Calculated properties

With r2SCAN meta-GGA, we obtain for CuN3 (space group I41/a) a calculated direct band gap of 1.40 eV. Experiment gives it a band gap of 4.17 eV.
With r2SCAN0, we obtain for BaMn₂P₂ (space group I4/mmm, tetragonal) an a of 4.122 Å and a cell parameter along the c axis of 13.283 Å. Measurements on it find a = 4.037, c = 13.061 Å.
With RPBE, we obtain for lithium iodide (space group Fm-3m, cubic) a K_0 of 17 GPa. Experimentally, it has a bulk modulus of 17.1 GPa (ultrasonics).
With B3LYP, we obtain for corundum-type Mg₄Nb₂O₉ an ε(0) of 14. As measured, it has a static permittivity of 11 (ceramic, at microwave frequency).
Calculations on CsErZnTe₃ (space group Cmcm, orthorhombic) with PBE0 (remark: 4f levels left out) yield a calculated energy gap of 2.8 eV. Experiment gives CsErZnTe3 (Cmcm) a band gap of 2.12 eV (approximate value).
Calculations on chalcopyrite AgFeSe₂ with r2SCAN+D4 yield an a of 5.902 Å and a cell parameter along the c axis of 10.875 Å.
With r2SCAN-L, we obtain for iridium disulfide (space group Pnma, orthorhombic) a formation enthalpy of -0.5 eV/atom. Experiment gives it a formation enthalpy of -0.477 eV/atom (298 K).
With BLYP, we obtain for rocksalt sodium fluoride a high-frequency dielectric constant of 1.84. When NaF (Fm-3m) is measured, the electronic permittivity is 1.74.